Calculated properties

Within PET-OMat-S (machine-learned potential), Cu<sub>3</sub>RhAl<sub>4</sub> (No. 65) (remark: without LO-TO splitting) is found to have a highest zone-center phonon of 323 cm-1.
Within PBEsol, cubic double perovskite Ba<sub>2</sub>ZnWO<sub>6</sub> is found to have a formation energy of -2.57 eV/atom.
Within r2SCAN, ordered In<sub>0.4</sub>Ga<sub>0.4</sub>Al<sub>0.2</sub>P (No. 44) is found to have a density of 4.092 g/cm³, a mean distance to the nearest neighbour of 2.401 Å, a lattice constant a of 3.978 Å, a lattice constant b of 19.91 Å, a lattice constant c of 5.644 Å and a mean distance from the P site to its 4 nearest neighbours of 2.442 Å.
CsBiS<sub>2</sub> (No. 166) was studied in HSE06, where its calculated band gap equals 1.94 eV. Measurements on CsBiS2 (β, CsSbS2 type, P21/c) find a band gap of 1.43 eV.
LaBiO<sub>2</sub>Se (No. 11) (uniaxial strain ε = -3% along [001]) was studied in r2SCAN, where its energy relative to the unstrained cell equals 6.826 meV/atom and its uniaxial stress, positive in tension equals -3.400 GPa.
Within PET-MAD-S 1.6 (machine-learned potential), InGa<sub>2</sub>B<sub>2</sub>Bi<sub>5</sub> (No. 160) (keeping the InGa<sub>2</sub>B<sub>2</sub>Sb<sub>5</sub> lattice) (remark: without LO-TO splitting) is found to have a highest zone-center phonon of 517 cm-1.
Within HSE06, ordered Rb<sub>0.5</sub>Li<sub>2.5</sub>H<sub>2</sub>At (No. 21) is found to have an electron effective mass of 0.78 m_e.
GeSi7C2 (R3m) (at 2 GPa) was studied in r2SCAN, where its change in volume equals -1.767 %.
Within HISS+SOC, LaPtNiSi (R3m) is found to have a calculated band gap of 0.00 eV.
Ba3Ti2S7 (I4/mmm) was studied in HSE12, where its calculated smallest direct gap equals 1.074 eV.
Within PBEsol+DMFT, LiScNiPb (No. 216) is found to have a largest lasting moment of a d shell in the paramagnet of 0.008 μB and a largest instantaneous moment of a d shell of 0.966 μB.
Within PBEsol, Al<sub>2</sub>BP<sub>2</sub>As (No. 119) (biaxially strained by -0.8% in the (001) plane) is found to have an energy relative to the unstrained cell of 1.196 meV/atom and a mean in-plane stress, positive in tension of -1.336 GPa.
Be2SnGeP4 (I-4) was studied in LAK, where its electron effective mass equals 0.37 m_e.
cubic perovskite SrFeO<sub>3</sub> was studied in r²SCAN+SOC, where its density of states within about 0.4 eV of the Fermi level equals 0.171 states/eV per atom, its largest spin moment on one atom equals 3.366 μB and its largest orbital moment on one atom, in size equals 0.014 μB. Experimentally, it has an ordered moment of 2.96 μB (for Fe, at 2 K, by neutron diffraction, on a single crystal).
ScAuZnIn (F-43m) was studied in HSE06, where its calculated band gap equals 0.00 eV.
Within r2SCAN, Ti2GaGe3 (Amm2) (remark: without LO-TO splitting) is found to have a highest zone-center phonon of 296 cm-1.